Formula	Symmetry	Case	Functional	Remark	Result	experiment
Ga2Te5	I4/m	+2.25% uniaxial strain along [100], other dimensions held	DFT (PBEsol)	-	calculated band gap 0.78 eV	Ga2Te5 (I4/m): smallest direct gap 1.36 eV (film, optical absorption corrected for scattering)
Sn5Ge4Si	I-4	-	DFT (LDA)	-	formation energy 0.06 eV per atom	-
MgPbSn2Te4 (magnesium lead tin telluride)	P2/m, No. 10	-	DFT (LDA)	-	formation energy -0.41 eV per atom	-
Hf2As2Se	P-3m1, No. 164	-	hybrid DFT (HSE06)	-	calculated band gap 0.19 eV	-
TaS2 (tantalum sulfide)	P-3m1, No. 164	in the TaSe2 lattice	rVV10	-	density of states within about 0.2 eV of the Fermi level 0.665 states/eV per atom; mean Fermi velocity 4.319 10⁵ m/s	-
LiZnN (lithium zinc nitride)	F-43m, No. 216	-	PET-OMat-S+D3(BJ) (machine-learned potential)	without LO-TO splitting	highest zone-center phonon frequency 484 cm⁻¹	-
MgZn2CdSTe3	Pm, No. 6	-	hybrid DFT (HSE06)	-	highest zone-centre vibration of the computed cell 327.7 cm⁻¹; energy of mixing from MgZn3STe3 and MgCd3STe3 in the Pm structure -15.87 meV/atom	-
Hf-Sc-Ta-Ga compound HfSc3Ta4Ga4	I4mm, No. 107	under uniaxial strain of -4.5% in the [100] direction	DFT (r2SCAN)	-	lattice constant c 15.07 Å; density 9.808 g/cm³; mean distance to the nearest neighbour 2.693 Å; shortest distance from Sc to its first shell of neighbours 2.716 Å; longest distance from Sc to its first shell of neighbours 2.900 Å; mean transverse strain 0.700 %	-